At the optB88-vdW level, ordered Ge₀.₅Si₄.₅C₂ [Cm, monoclinic] (remark: doubtful: it includes the strain energy of another functional's geometry) shows a formation energy from the elements of 0.2 eV per atom. At the PBE level, Fe₉Pt₂Pd [P4/mmm, tetragonal] shows a unit-cell edge length a of 3.708 Å, a c-axis lattice parameter of 11.36 Å, a ρ of 10.63 g/cm³, an average distance from each atom to its closest neighbor of 2.622 Å, a shortest center-to-vertex distance in the Fe coordination polyhedron of 2.622 Å and a longest Fe bond length in the first coordination shell of 2.654 Å. According to PET-MAD-S 1.6 (machine-learned potential), ordered Cd₀.₃₇₅Mg₀.₆₂₅ [Pmm2, orthorhombic] has an incompressibility of 46 GPa. According to AM05, ordered Sn₀.₂₅Ge₀.₂₅Si₀.₅O₂ [Pmmm, orthorhombic] has a cell volume per atom of 9 Å^3/atom. In the lab, unstrained SnS (orthorhombic, Pnma) shows a band gap of 1.07 eV (ceramic). At the B3LYP level, SnS [Imm2, orthorhombic] (-1.2% (010) biaxial strain) (remark: doubtful: the step to a band edge, which was taken from another method's bands, may not hold here) shows a theoretical E_g of 1.1 eV. At the SevenNet-0 (machine-learned potential) level, NiAuSn₈ [C222, orthorhombic] shows a cell volume per atom of 25 Å^3/atom. At the PBEsol level, In3GaN4 [P2/m] shows a shortest Ga nearest-neighbor distance of 2.171 Å. In the lab, ScBiO3 (C2) shows a volume of 13.73 Å³/atom (diffraction). According to MACE-MPA-0 (machine-learned potential), ScBiO₃ [Pm3̄m, cubic] has a cell volume per atom of 14 Å^3/atom. At the SevenNet-0 (machine-learned potential) level, Zn₃InAlO₆ [R3m, rhombohedral] shows a formation energy from the elements of -1.6 eV per atom. According to HSE03, ordered Sn₀.₅Ge₀.₅C₂ [P3m1, trigonal] has a theoretical direct band gap of 0.540 eV. At the PBE+D3 level, CaCu₂O₂ [I4₁/amd, tetragonal] (+0.75% shear deformation between [110] and [001]) shows a theoretical E_g of 1.4 eV. According to RPBE, InGaS₃ [R3c, rhombohedral] (remark: doubtful: it includes the strain energy of another functional's geometry) has a formation energy from the elements of -0.4 eV per atom. At the PBEsol level, Zr₂WSiO₈ [R3m, rhombohedral] shows a cell volume per atom of 26 Å^3/atom. At the PBEsol level, Ga₅AlP₃As₃ [Cm, monoclinic] (uniaxially strained by +1% along [100]) shows a longest Ga bond length in the first coordination shell of 2.454 Å and a mean ε_trans of -0.296 %. According to PBEsol, LaH₂ [Fm3̄m, cubic] (keeping the LuH₂ lattice) has a lowest zone-center optical phonon frequency (negative if imaginary) of 1242 cm-1. According to PET-OMat-S (machine-learned potential), AgNiCu₂Al₄ [Pmmm, orthorhombic] ((001) biaxial strain, ε_∥ = +4.5%, ε_⊥ = 0) has an E(ε) − E(0) of 40.49 meV per atom and a half-trace of the in-plane stress tensor (compression negative) of 9.355 GPa. Experimentally, SiO2 (amorphous) has an electron mass of 0.5 m_e (film, tunnelling effective mass, thermally grown thin oxide, Fowler-Nordheim tunnelling). According to PBE, SiO2 [P6222] (+1.6% biaxial strain in the (10-10) plane) has an average electron effective mass of 0.52 m₀. According to PBE, MnAl₂Te₄ [Fmm2, orthorhombic] ((001) biaxial strain, ε_∥ = -2.4%, ε_⊥ = 0) has a theoretical E_g of 0.3 eV. According to LDA, niccolite (NiAs) (under uniaxial strain of +2.25% in the [112̄0] direction, other dimensions fixed) has a density of electronic states g(E) within roughly 0.2 eV on either side of the Fermi level of 0.604 states/eV per atom, an E(ε) − E(0) of 4.657 meV per atom and a tension-positive uniaxial stress of 4.737 GPa. According to PBE+D3(BJ), LiSb2GaSe5 [P3m1] has a formation energy from the elements of -0.5 eV per atom. According to r²SCAN+D3(BJ)-ATM, NaSbSTe [Pmm2, orthorhombic] (external pressure of 2 GPa) (remark: doubtful) has a density of electronic states g(E) within roughly 0.4 eV on either side of the Fermi level of 0.174 states/eV per atom. At the LDA level, MgO (uniaxially strained by -2.4% along [111]) shows an E(ε) − E(0) of 6.062 meV per atom and a tension-positive uniaxial stress of -8.577 GPa. According to LDA, HfIrSi [P6̄2m, hexagonal] has a formation energy from the elements of -1.1 eV per atom. At the PBEsol level, CuScW₂O₈ [C2/c, monoclinic] shows a formation energy from the elements of -2.3 eV per atom.